PBEsol gives HfGe2SiO8 (Pm, No. 6) (biaxially strained by -1.6% in the (001) plane) a lattice constant a of 4.394 Å, a lattice constant b of 2.872 Å, a lattice constant c of 9.154 Å, a density of 6.898 g/cm³, a mean distance to the nearest neighbour of 1.861 Å and a shortest distance from Hf to its first shell of neighbours of 2.004 Å. r²SCAN predicts that W2Nb3 (Fmmm) has a lowest optical phonon at the zone centre (negative if imaginary) of 71.48 cm⁻¹. r²SCAN predicts that AgNi2Al (P3m1, No. 156) (biaxially strained by -3.6% in the (10-10) plane) has a net magnetic moment of 0.24 μB/atom. PBE gives GaAlAsSb (P3m1, No. 156) (under uniaxial strain of +1.2% in the [1-100] direction) a volume of 27.2 Å³/atom. PET-OMAD-S (machine-learned potential) gives InGaS3 (P63/mmc, No. 194) a volume of 20.9 Å³/atom. r²SCAN gives AgCoAl (I4mm, No. 107) (biaxially strained by +4.5% in the (001) plane) a lowest optical phonon at the zone centre (negative if imaginary) of 132.6 cm⁻¹. PBE predicts that AsPO5 (Cc, No. 9) (remark: without LO-TO splitting) has a highest zone-center phonon frequency of 1307 cm-1. PBEsol predicts that ordered Ta0.5Nb0.5Al3 (Cmmm, No. 65) (biaxially strained by -0.75% in the (010) plane) has a lattice constant a of 5.370 Å, a lattice constant b of 8.559 Å, a lattice constant c of 5.370 Å, a density of 5.863 g/cm³, a mean distance to the nearest neighbour of 2.684 Å and a shortest distance from Al to its first shell of neighbours of 2.683 Å. LDA gives Si4Ge3C (P-43m, No. 215) a formation energy of 0.20 eV/atom. PBEsol gives ZrSiO4 (F-43m, No. 216) (same cell size and shape as TiSiO4) (remark: without LO-TO splitting) a highest zone-center phonon frequency of 1256 cm-1. In experiments on unstrained ZrSiO4 (zircon, tetragonal, I41/amd), the highest zone-centre phonon is 1008 cm⁻¹ (Raman spectroscopy). PET-OMat-S (machine-learned potential) predicts that Ti5C2N3 (I4/mmm, No. 139) (under uniaxial strain of -1.5% in the [001] direction) has a volume of 9.7 Å³/atom. PBE+D3(BJ) predicts that In9Ga3Se6TeS5 (P31m, No. 157) (biaxially strained by -1% in the (0001) plane) has a hole mass (harmonic mean over directions) of 0.247 m_e, an energy relative to the unstrained cell of 1.630 meV/atom and a mean in-plane stress, positive in tension of -0.905 GPa. PBE+D3(BJ) gives ordered Mg0.4Zn0.6Te (R3m, No. 160) (remark: doubtful: it includes the strain energy of another functional's geometry) a formation energy of -0.53 eV/atom. MACE-MPA-0+D3(BJ) (machine-learned potential) gives WSSe (P-3m1, No. 164) an elastic constant C44 of 6.42 GPa and a Poisson's ratio (Hill average) of 0.283. PET-MAD-S 1.6 (machine-learned potential) predicts that SnSi3 (Fmm2) (+1.8% shear strain between [100] and [001]) has a lowest optical phonon at the zone centre (negative if imaginary) of 111.8 cm⁻¹. PBE gives YAl3O6 (R3, No. 146) (-3.6% strain along [0001], no Poisson relaxation) a calculated smallest direct gap of 5.109 eV.